Computed values

Compound; Space group; Case; Theory; Remark; Result; experiment
Sc2Ge2S5; P-3m1; -; LDA; -; conduction-band effective mass 0.36 mₑ; -
ordered AlP0.5Sb0.5; P3m1; -3% uniaxial deformation along [11-20]; PBE+D4; without LO-TO splitting; ω_max(Γ) 425 cm⁻¹; -
Cs3KV2F12; P-4m2; -; r2SCAN; -; largest single-site spin moment (m_max) 0.960 μ_B; -
TiSn3S8; -; atomically thin sheet, with the lattice vectors of ZrSn3S8; r2SCAN; -; harmonic mean of the directional hole effective masses 0.371 mₑ; -
TiSi5C6; R3; -; PBE; -; volume 10.9 Å3/atom; -
ordered GaP0.5Sb0.5; P3m1; at 3 gigapascals; PET-MAD-S 1.6 (machine-learned potential); -; lowest ω_opt(Γ) (< 0 if imaginary) 56.35 cm⁻¹; -
GaAlPSb; Pmm2; -; PBE0; doubtful: the step to a band edge, which was taken from another method's bands, may not hold here; calculated Eg 1.69 eV; -
ordered In0.5Ga0.5S; P63mc; -; PBE+D3; without LO-TO splitting; ω_max(Γ) 320 cm⁻¹; -
cubic LaAlO3; Pm-3m; -2% biaxial strain in the (111) plane; PET-OMat-S (machine-learned potential); -; volume 10.7 Å3/atom; unstrained LaAlO3 (Pm-3m): volume = 11.11 Å³/atom (diffraction)
PbZn2PSb; P4mm; at 1 gigapascals; MACE-MPA-0 (machine-learned potential); -; volume 25.3 Å3/atom; -
rock-salt titanium nitride; Fm-3m; -; SevenNet-l3i5 (machine-learned potential); -; bulk modulus B 290 GPa; bulk modulus = 292 GPa
PdNi7Si8; Cm; biaxially strained by -1% in the (001) plane; GFN1-xTB (tight binding); doubtful: it relaxed to a cell whose proportions differ from the given one's by over 8%; volume 14.1 Å3/atom; -
Mg2HgIn2Pb; Pm; -3% biaxial strain in the (010) plane; PBEsol; -; volume 23.5 Å3/atom; -
B2NP; R3m; -; GFN1-xTB (tight binding); -; bulk modulus B 214 GPa; -
KMgSb; P4/nmm; biaxially strained by -1% in the (001) plane; PBE; -; calculated smallest direct gap 1.264 eV; -
InAlO3; Cm; biaxially strained by +2% in the (010) plane; PBE0@PBE; -; calculated Eg 3.90 eV; -
ordered Ge0.25Si0.75; P-4m2; biaxially strained by -1% in the (100) plane; GFN1-xTB (tight binding); without LO-TO splitting; ω_max(Γ) 451 cm⁻¹; Ge0.25Si0.75 (diamond-type random alloy, Fd-3m): highest zone-centre phonon = 502 cm⁻¹ (film, 300 K, Raman scattering)
K2PbSnCl6; P4/mmm; -; PBE; -; lowest ω_opt(Γ) (< 0 if imaginary) -60.73 cm⁻¹; -
ordered Sn0.25Si0.25Ge0.5; Pm; biaxially strained by +0.75% in the (100) plane; SevenNet-0 (machine-learned potential); -; "strain-induced change in total energy 0.553 meV/atom; average in-plane stress (σxx + σyy)/2 (tensile > 0) 0.464 GPa"; -
ordered MoS1.25Se0.75; P3m1; -; LDA; -; harmonic mean of the directional hole effective masses 0.956 mₑ; -
BaMn2As2; I4/mmm; -; r2SCAN; not the ground state; "DOS within ~0.2 eV of EF 0.716 states/eV per atom; spin polarisation of the electronic states near the Fermi level -5.30 %; largest single-site spin moment (m_max) 3.341 μ_B"; ordered moment = 3.88 μB (tetragonal ThCr2Si2-type, for Mn, 10 K, neutron powder diffraction)
wurtzite AlSb; P63mc; -; PBEsol; -; volume 29.3 Å3/atom; AlSb (F-43m): volume = 28.86 Å³/atom (diffraction)
InGa5Te5Se; -; atomically thin sheet, biaxial in-plane strain ε = +2.25%; PBEsol; -; "strain-induced change in total energy 6.664 meV/atom; mean in-plane 2D stress (positive = tensile) 1.137 N/m"; -
Si2As3PO14; P1; +2% biaxial strain in (001), no Poisson relaxation; HSE06@PBE; -; calculated smallest direct gap 4.325 eV; -
Au4InBi; R3; +3% uniaxial deformation along [0001]; PET-MAD-S 1.6 (machine-learned potential); -; volume 21.1 Å3/atom; -
Ba2FeMoO6 (barium iron molybdate); P4/mmm; -; MACE-MPA-0 (machine-learned potential); -; volume 13.9 Å3/atom; Ba2FeMoO6 (Fm-3m): volume = 13.13 Å³/atom (diffraction)
Mg3CO; Cmme; -; PBE; -; DOS within ~0.2 eV of EF 0.068 states/eV per atom; -
Ce3Al; P63/mmc; -; r2SCAN; -; net spin moment 0.67 μB per atom; -
CdS (cadmium sulfide); P63mc; -; r2SCAN; -; "ρ 4.724 g/cm³; mean nearest-neighbour (NN) spacing 2.545 Å; length of lattice vector a 4.160 Å; c lattice constant 13.55 Å; ⟨dNN⟩ (Cd site, 4-fold coordination) 2.546 Å"; CdS (greenockite, P63mc): density = 4.9 g/cm³ (298 K, specific gravity)
ThB2C; R-3m; -; vdW-DF-cx; doubtful: it includes the strain energy of another functional's geometry; E_f -0.59 eV/atom; -
α-mercurous molybdate; C2/c; +2.4% uniaxial deformation along [001]; LDA; -; conduction-band effective mass 0.54 mₑ; -
CaH12O6Br2; P321; +1% strain along the [0001] axis, no transverse cell relaxation; PBEsol; without LO-TO splitting; ω_max(Γ) 3514 cm⁻¹; -